First-principles data

HSE run on KBiSTe(11-20) [R3m, rhombohedral], 4.3 Å film finished: computed band gap = 2.6 eV
r2SCAN+rVV10 run on manganese monogermanide (MnGe) [P6/mmm, hexagonal], (10-11) surface plane, 10.8 Å film finished: density of states within about 0.2 eV of the Fermi level = 0.465 states/eV per atom, spin polarisation near the Fermi level = -3.37 %, largest spin moment on one atom = 3.712 μB
GGA-PBEsol run on Zr4AuIn3(110) [P4/mmm, tetragonal], 4.4 Å film finished: density of states within about 0.2 eV of the Fermi level = 1.859 states/eV per atom
MACE-MPA-0 (machine-learned potential) run on Ca3Ni7SiGe [R3m, rhombohedral] finished: formation energy = -0.4 eV per atom
HSE run on Mg2InSbO6 [R3] finished: formation energy = -2.1 eV per atom
vdW-DF-cx run on Co2NiAl3 [P3m1, trigonal], neutral cobalt-on-nickel antisite defect, 54-atom cell finished: density of states within about 0.4 eV of the Fermi level = 0.735 states/eV per atom, spin polarisation near the Fermi level = -36.11 %, net spin moment of the cell = 21.92 μB, largest spin moment on one atom = 1.365 μB
rMS-RPBEl run on Hf3CSb [Cmcm], B substituting for C, 1 in 6 finished: density of states within about 0.4 eV of the Fermi level = 0.421 states/eV per atom
r²SCAN run on ZrNiGa [P-62m, hexagonal] finished: computed band gap = 0.0 eV
rVV10 run on InSn(11-20) [P-6m2, hexagonal], 19.4 Å film (remark: doubtful: the cells may differ in a second way, such as a distortion that only some of them made, so their differences needn't come from the stated change) finished: work function = 4.1 eV
HSE run on LaPdGa [P31m, trigonal], aluminum substitutional on gallium, 1 in 9 finished: density of states within about 0.4 eV of the Fermi level = 0.505 states/eV per atom
GFN1-xTB (tight binding) run on Al3Ga2NP4 [Imm2, orthorhombic] finished: shear modulus (Hill average) = 38.62 GPa, Young's modulus (Hill average) = 98.22 GPa, highest zone-centre vibration of the computed cell = 422.5 cm⁻¹, energy of mixing from Ga5NP4 and Al5NP4 in the Imm2 structure = -33.36 meV/atom, Poisson's ratio (Hill average) = 0.272, Vickers hardness (empirical estimate) = 5.832 GPa
HSE run on GaAl5Sb6 [Pmm2], Si substituting for Al (site 2 of 3), 1 in 10 finished: computed widest gap near the Fermi level = 0.874 eV, computed gap between filled and empty levels = 0.000 eV
GGA-PBEsol run on Hf2TiO6(001) [P42/mnm, tetragonal], 14.0 Å film finished: surface energy = 2.1 J/m²
r²SCAN run on GaAl6BN8 [F-43m, cubic], neutral lithium in an interstitial position, 32-atom cell finished: largest shift of a host atom = 0.682 Å
SevenNet-l3i5 (machine-learned potential) run on CrRh5 [Cmmm] finished: shear modulus (Hill average) = 100.8 GPa, Young's modulus (Hill average) = 267.9 GPa, Poisson's ratio (Hill average) = 0.328, longitudinal speed of sound in a polycrystal = 5.918 km/s, transverse speed of sound in a polycrystal = 2.991 km/s, elastic Debye temperature = 415.1 K
GGA-PBEsol run on BaPdO3(10-10) [P63mc, hexagonal], 4.9 Å film finished: surface energy = 0.5 J/m²
r²SCAN run on Ba3ScZr2O9 [P-3m1, trigonal], calcium substitutional on barium (site 2 of 2), 1 in 6 finished: substitution energy = 0.8 eV
HSE run on lutetium(III) telluride (Lu2Te3) [Fddd, orthorhombic], (001) surface plane, 6.3 Å film finished: ionization potential = 5.3 eV
SevenNet-l3i5 (machine-learned potential) run on K2MnI5 [I4mm], (100) surface, 12.5 Å film finished: surface energy = 0.0 J/m²
GW (G₀W₀@r2SCAN) run on In3Ga3PAs5 [Cm, monoclinic], aluminum substitutional on gallium (site 2 of 3), 1 in 9 finished: computed widest gap near the Fermi level = 0.839 eV, computed gap between filled and empty levels = 0.839 eV
SevenNet-l3i5 (machine-learned potential) run on roquesite (copper indium sulfide) finished: formation energy = -0.5 eV per atom [expt.: formation enthalpy -0.574 eV per atom (give or take 0.034, from 902 to 1,110 K, by Knudsen-cell mass spectrometry)]
r²SCAN run on VIn2Ga2 [Fmmm, orthorhombic] finished: density = 6.328 g/cm³, mean distance to the nearest neighbour = 2.600 Å, lattice constant a = 6.102 Å, lattice constant b = 8.044 Å, lattice constant c = 8.982 Å, mean distance from Ga to its 2 nearest neighbours = 2.524 Å
HSE run on Hf2TaGe6(001) [C222, orthorhombic], 20.7 Å film finished: density of states within about 0.2 eV of the Fermi level = 0.304 states/eV per atom
PET-OMAD-S (machine-learned potential) run on GeSi7C7Sn [Cm, monoclinic], neutral missing silicon atom (site 4 of 7), 48-atom cell, from the pure elements finished: formation energy = 2.1 eV
HSE run on ScZrTi2P2 [I4mm, tetragonal], arsenic substitutional on phosphorus (next to 4 Sc, 4 Ti and 1 Zr), 1 in 10 finished: density of states within about 0.4 eV of the Fermi level = 0.519 states/eV per atom
GGA-PBEsol run on USbBi [P4/nmm, tetragonal], lead substitutional on antimony, 1 in 8 finished: lattice constant a = 4.364 Å, lattice constant c = 8.619 Å, mean distance from the doped site to its 5 nearest neighbours = 3.121 Å, change in volume per atom = 0.319 %
HSE run on GaAlB2P4 [Cm, monoclinic] finished: computed band gap = 1.4 eV
GGA-PBEsol run on ScIn2Ga2N5 [Cm], Al substituting for In (site 2 of 2), 1 in 6 finished: computed widest gap near the Fermi level = 1.367 eV, computed gap between filled and empty levels = 1.367 eV
HSE run on Ti2FePtSb2(110) [I-42d, tetragonal], 8.5 Å film finished: computed smallest direct gap = 0.764 eV
GGA-PBEsol run on Hf2TiSiC4 [P3m1, trigonal] (remark: without LO-TO splitting) finished: highest zone-center phonon frequency = 756 cm⁻¹
r²SCAN run on TaWSi [P-62m, hexagonal] finished: lattice constant a = 6.922 Å, lattice constant c = 3.318 Å, density = 14.21 g/cm³, mean distance to the nearest neighbour = 2.560 Å, mean distance from Si to its 6 nearest neighbours = 2.578 Å
PET-OMat-S (machine-learned potential) run on SrPdP [P213, cubic] finished: bulk modulus = 73 GPa